{"compound": "RuTe2", "space_group": "Pa-3", "system": "neutral Li interstitial, 24-atom cell, Te-rich", "method": "r2SCAN", "formation energy E_f [eV]": 0.83}
{"compound": "CN3Ti4", "space_group": "R-3m", "system": "substitutional chlorine on the carbon site (Cl_C), 1 out of 4", "method": "r2SCAN", "electronic density of states near the Fermi level (within about 0.4 eV) [states/eV per atom]": 0.365}
{"compound": "ordered GaP0.8As0.2", "space_group": "Imm2", "method": "LDA", "orientationally averaged effective hole mass (harmonic average) [m0]": 0.155}
{"compound": "Cu4S4Ti", "space_group": "I-42m", "system": "(001) facet, t_film = 10.5 Å", "method": "PET-OMAD-S+D3(BJ) (machine-learned potential)", "γ_surf [J/m2]": 0.70}
{"compound": "CuGaAl4O8", "space_group": "F-43m", "system": "neutral Li interstitial, 28-atom cell, from the pure elements", "method": "LDA", "formation energy E_f [eV]": 1.08}
{"compound": "tetragonal rutile tin dioxide", "system": "(100) facet, t_film = 11.9 Å", "method": "PBEsol", "mean distance to the closest neighbouring atom [Å]": 2.047, "vertical distance between the film's topmost and bottommost nuclei [Å]": 11.70, "shortest interatomic distance [Å]": 2.015}
{"compound": "MoP2 (molybdenum diphosphide)", "space_group": "C2/m", "system": "(100) facet, t_film = 7.4 Å", "method": "LDA", "electron work function [eV]": 4.90}
{"compound": "GeO2 (germania)", "space_group": "I4_1/amd", "system": "(001) facet, t_film = 11.4 Å", "method": "rigid-ion Morse (force field)", "γ_surf [J/m2]": 1.64}
{"compound": "SiTiN2", "space_group": "R-3m", "system": "(11-20) surface, 8.3 Å film", "method": "LDA", "electron work function [eV]": 4.46}
{"compound": "NiPdSi2", "space_group": "Pmn2_1", "system": "(010) facet, t_film = 16.1 Å", "method": "vdW-DF", "γ_surf [J/m2]": 1.49}
{"compound": "SSeTi", "space_group": "P-3m1", "system": "two-dimensional structure, 4-layer slab", "method": "LDA", "remark": "doubtful: it includes the strain energy of another functional's geometry", "cleavage energy Ecl [J/m2]": 0.30}
{"compound": "MgCd4Se3Te2", "space_group": "Cm", "system": "Li substituting for Cd (site 4 of 4), 1 in 12", "method": "r2SCAN", "remark": "doubtful: it includes the strain energy of another functional's geometry", "ΔE_sub [eV]": -0.13}
{"compound": "Ni5Pd", "space_group": "P2/m", "system": "(001) facet, t_film = 12.2 Å", "method": "r2SCAN", "electronic density of states near the Fermi level (within about 0.2 eV) [states/eV per atom]": 1.199, "electron spin polarization in an energy window around EF [%]": -75.57, "largest local magnetic moment (spin contribution) [Bohr magnetons]": 0.866}
{"compound": "hexagonal-diamond germanium", "system": "substitutional nitrogen dopant (N_Ge), 25% N doping, -2% biaxial strain in the (0001) plane", "method": "LDA", "remark": "doubtful", "cell spin magnetic moment [Bohr magnetons]": 0.003, "largest local magnetic moment (spin contribution) [Bohr magnetons]": 0.001}
{"compound": "SrMg2Bi2", "space_group": "P-3m1", "system": "Sn substituting for Bi, 8.33% Sn", "method": "PBE+D3(BJ)", "computed largest gap near EF [eV]": 0.541, "computed HOMO-LUMO energy gap ΔEHL [eV]": 0.000}
{"compound": "trirutile magnesium antimonate", "system": "neutral oxygen monovacancy (V_O) (site 2 of 2), 36-atom cell, chemical potentials of the pure elements", "method": "r2SCAN", "formation energy E_f [eV]": 4.18}
{"compound": "beta-SnF2", "space_group": "P212121", "method": "PET-MAD-S 1.6 (machine-learned potential)", "remark": "doubtful: it relaxed to a cell whose proportions differ from the given one's by over 8%", "E_f [eV per atom]": -2.41, "expt.": "SnF2 (monoclinic, C2/c): formation enthalpy = -649 kJ/mol"}
{"compound": "MoS2Se2W", "space_group": "Cm", "system": "two-dimensional structure, 2-layer slab", "method": "PET-OMAD-S+D3(BJ) (machine-learned potential)", "cleavage energy Ecl [J/m2]": 0.92}
{"compound": "Fe2Ni9Pt", "space_group": "P-3m1", "method": "EAM (force field)", "bulk elastic modulus [GPa]": 182}
{"compound": "AgCl (silver chloride)", "system": "slab cut parallel to the (110) plane, ≈10 Å thick, Ag → Cu substitution at the outermost Ag sites", "method": "HSE06", "computed minimum vertical band gap [eV]": 2.181}
{"compound": "CdZnSe2", "space_group": "R3m", "system": "(11-20) surface, 8.3 Å film", "method": "r2SCAN", "computed bandgap energy [eV]": 2.03, "expt.": "bulk CdZnSe2 (alloy, F-43m): band gap = 2.1 eV (experimental value quoted from Adachi's 2009 compilation)"}
{"compound": "ZrTiO4", "space_group": "Pc", "system": "(010) surface, 4.9 Å film", "method": "LDA", "γ_surf [J/m2]": 1.05}
{"compound": "perovskite cadmium metastannate", "system": "(001) facet, t_film = 8.3 Å", "method": "r²SCAN+D3(BJ)", "electron affinity (EA) [eV]": 5.80}
{"compound": "wurtzite magnesium oxide", "system": "(10-10) facet, t_film = 8.6 Å", "method": "PBE", "remark": "doubtful: it includes the strain energy of another functional's geometry", "γ_surf [J/m2]": 1.43, "expt.": "MgO (Fm-3m): mean surface energy = 1 J/m² (298 K, in vacuum)"}
{"compound": "2H-SSeW", "system": "two-dimensional structure, 2-layer slab", "method": "HSE06@PBE", "computed bandgap energy [eV]": 1.57, "expt.": "SSeW (P3m1): optical gap = 1.89 eV (film, 1 layer, 4 K, reflectance contrast and photoluminescence)"}
{"compound": "Cd3STe2", "space_group": "I-4m2", "system": "(100) surface, 9.1 Å film", "method": "HSE06@PBE", "electron affinity (EA) [eV]": 3.99}
{"compound": "ordered Zr0.5Ti0.5Si", "space_group": "Pmc2_1", "system": "neutral zirconium monovacancy (V_Zr), 32-atom cell, chemical potentials of the pure elements", "method": "PBEsol", "formation energy E_f [eV]": 3.80}
{"compound": "CaSiSr", "space_group": "Pnma", "system": "(001) facet, t_film = 18.0 Å", "method": "PBEsol", "electron affinity (EA) [eV]": 2.21}
{"compound": "fcc barium", "system": "(111) facet, t_film = 3.6 Å", "method": "LDA", "γ_surf [J/m2]": 0.45}
{"compound": "Cl6CsKTe", "space_group": "F-43m", "system": "neutral cesium monovacancy (V_Cs), cell size N_atoms = 36", "method": "PBE", "largest local magnetic moment (spin contribution) [Bohr magnetons]": 0.031}
{"compound": "B2FeNi", "space_group": "Pmn2_1", "system": "(010) facet, t_film = 5.1 Å", "method": "PBE", "remark": "doubtful", "electronic density of states near the Fermi level (within about 0.2 eV) [states/eV per atom]": 0.789}
{"compound": "AgAuCd2", "space_group": "Fm-3m", "system": "substitutional zinc on the gold site (Zn_Au), 25% Zn-doped", "method": "RPBE", "electronic density of states near the Fermi level (within about 0.4 eV) [states/eV per atom]": 0.273}